First-principles data

According to AM05, Bi3GaMn2 (P-4m2) has a net spin moment of 1.16 μ_B/atom. According to HSEsol, In3CrNb2Hf6 (Cmmm) has an atomic volume of 19.9 Å3/atom. At the optB88-vdW level, RhYLi2O4 (P2/m) shows a formation enthalpy of -2.37 eV/atom. According to r2SCAN+rVV10, Ta2AlScO8 (P2/m) has a formation enthalpy of -3.33 eV/atom. According to optB88-vdW, SnMo3Nb3Ge (R3) (remark: doubtful: it includes the strain energy of another functional's geometry) has a formation enthalpy of -0.06 eV/atom. According to DFT-PBEsol, Y2Sc2Ge2N (I4/mmm) has a compression modulus of 101 GPa. At the HLE17 level, AgCuB2S2Se2 (C2) (-1.6% (010) biaxial strain) shows a calculated energy band gap of 2.55 eV. At the PET-MAD-S 1.6 (machine-learned potential) level, InAuBa (P-6m2) shows a formation enthalpy of -0.70 eV/atom. At the MACE-MPA-0 (machine-learned potential) level, NiRh2Hf (P4/mmm) (remark: without LO-TO splitting) shows a highest phonon wavenumber at q = 0 (without LO–TO splitting) of 195 cm-1. According to DFT-PBEsol, ordered Hf0.75Ti0.25C (I4/mmm) has a formation enthalpy of -0.94 eV/atom. At the PET-OMat-S (machine-learned potential) level, InTaO4 (indium tantalate) (Cmmm) (under uniaxial strain of +2% in the [100] direction) shows an atomic volume of 13.0 Å3/atom. When unstrained InTaO4 (P2/c) is measured, the volume is 11.98 Å³/atom (diffraction). At the HSE12s level, Ti4N (Cmmm) shows an electronic DOS in a window of about ±0.2 eV centered on the Fermi energy of 0.343 states/eV per atom. According to DFT-HSE06, Al2Ti (Cmcm) (in the unit cell of MoAl2) has an electronic DOS in a window of about ±0.2 eV centered on the Fermi energy of 0.459 states/eV per atom. According to DFT-HSE06, Cu3As (P6322) has a formation enthalpy of 0.16 eV/atom. When Cu3As (phase not stated) is measured, the formation enthalpy is -0.030354 eV/atom (298.15 K). According to DFT-r2SCAN, SrRbCO3F (P-6m2) (+1% (10-10) biaxial strain) has an ε(0) of 7.0. At the optB88-vdW level, CuCaP (P63/mmc) shows a softest optical mode frequency at q = 0 (negative if unstable) of 81.11 cm-1.